Simulation summary

cubic perovskite BaO$_{3}$Ti, (001)-plane biaxial strain: -0.8%; DFT (r2SCAN); theoretical density 6.140 g/cm3; average nearest-neighbor distance 2.151 Å; shortest Ba nearest-neighbour distance 2.802 Å; maximum distance from Ba to its first-shell neighbors 2.821 Å; ε$_{⊥}$ (normal to the (001) plane) 0.590 %; vs measured: unstrained BaO3Ti (cubic, Pm-3m): density = 6.017 g/cm³ (above 393 K)
HfMg$_{2}$O$_{6}$Zr (P4/mmm); DFT (PBE); theoretical density 5.036 g/cm3; average nearest-neighbor distance 2.209 Å; lattice parameter a 5.781 Å; c lattice constant 4.087 Å; average nearest-neighbor distance at the 12-coordinate Mg site 2.891 Å
Sc$_{4}$SeTe$_{2}$ (R-3m); DFT (PBEsol); theoretical density 5.186 g/cm3; average nearest-neighbor distance 2.810 Å; lattice parameter a 3.823 Å; c lattice constant 39.00 Å; mean distance between the Sc site and its first-shell neighbors 2.832 Å
Mg4SSe2Te (Pm); DFT (PBEsol); theoretical density 3.217 g/cm3; average nearest-neighbor distance 2.537 Å; lattice parameter a 6.812 Å; lattice parameter b 4.253 Å; c lattice constant 7.390 Å; angle β between the conventional lattice vectors a and c 90.14 deg
N$_{4}$WZn$_{3}$ (P2$_{1}$); DFT (PBEsol); theoretical density 7.281 g/cm3; average nearest-neighbor distance 1.883 Å; lattice parameter a 5.587 Å; lattice parameter b 5.401 Å; c lattice constant 6.592 Å; angle β between the conventional lattice vectors a and c 91.04 deg
MnTe$_{2}$Zn (P-4m2); DFT (PBEsol) (remark: not the ground state); theoretical density 5.393 g/cm3; average nearest-neighbor distance 2.647 Å; lattice parameter a 4.330 Å; c lattice constant 6.167 Å; shortest Zn–X distance (X any atom) 2.636 Å
stannite Cu$_{2}$GeHgS$_{4}$; DFT (PBEsol); theoretical density 5.625 g/cm3; average nearest-neighbor distance 2.300 Å; lattice parameter a 5.463 Å; c lattice constant 10.46 Å; average nearest-neighbor distance at the 4-coordinate Ge site 2.261 Å; vs measured: density = 5.5339 g/cm³ (low-temperature tetragonal, calculated from X-ray cell), a = 5.49 Å
SrSnTi2O6 (Fm-3m); DFT (PBE); theoretical density 5.383 g/cm3; average nearest-neighbor distance 2.136 Å; lattice parameter a 7.890 Å; average nearest-neighbor distance at the 12-coordinate Sn site 2.789 Å
AlIn$_{3}$Sb$_{4}$ (Pm); DFT (r2SCAN); theoretical density 5.291 g/cm3; average nearest-neighbor distance 2.757 Å; lattice parameter a 7.499 Å; lattice parameter b 4.557 Å; c lattice constant 7.885 Å; angle β between the conventional lattice vectors a and c 90.01 deg
MgZrO3 (R3c); DFT (PBE); theoretical density 4.618 g/cm3; lattice parameter a 5.325 Å
NbO$_{4}$Y (P2/c), relaxed from the Pc structure; DFT (PBE); theoretical density 5.458 g/cm3; average nearest-neighbor distance 1.978 Å; lattice parameter a 5.133 Å; lattice parameter b 5.487 Å; c lattice constant 5.339 Å; angle β between the conventional lattice vectors a and c 95.89 deg; vs measured: NbO4Y (C2/c): density = 5.52 g/cm³
O$_{8}$Si$_{3}$Ti (C2/m); DFT (r2SCAN); theoretical density 4.277 g/cm3; average nearest-neighbor distance 1.784 Å; lattice parameter a 8.535 Å; lattice parameter b 5.513 Å; c lattice constant 4.293 Å; angle β between the conventional lattice vectors a and c 90.87 deg
γ-InSe (R3m); PBE+D3(BJ); theoretical density 5.500 g/cm3; average nearest-neighbor distance 2.661 Å; lattice parameter a 4.035 Å; c lattice constant 24.89 Å; shortest In–X distance (X any atom) 2.660 Å; vs measured: density = 5.53 g/cm³ (rhombohedral), a = 4.001 Å (γ, single crystal)
In6P5As (P3m1); DFT (PBE); theoretical density 4.719 g/cm3; average nearest-neighbor distance 2.590 Å; lattice parameter a 4.231 Å; c lattice constant 20.85 Å; average nearest-neighbor distance at the 4-coordinate In site 2.596 Å
AlMn (Pm-3m); DFT-LDA; theoretical density 5.691 g/cm3; average nearest-neighbor distance 2.495 Å; lattice parameter a 2.881 Å; average nearest-neighbor distance at the 8-coordinate Al site 2.495 Å; vs measured: a = 2.98 Å (CsCl type); AlMn (τ (L1_0), P4/mmm): density = 5.2 g/cm³
B2NSb (P-6m2); rev-vdW-DF2; theoretical density 4.196 g/cm3; average nearest-neighbor distance 1.933 Å; lattice parameter a 3.348 Å; average nearest-neighbor distance at the 3-coordinate Sb site 1.933 Å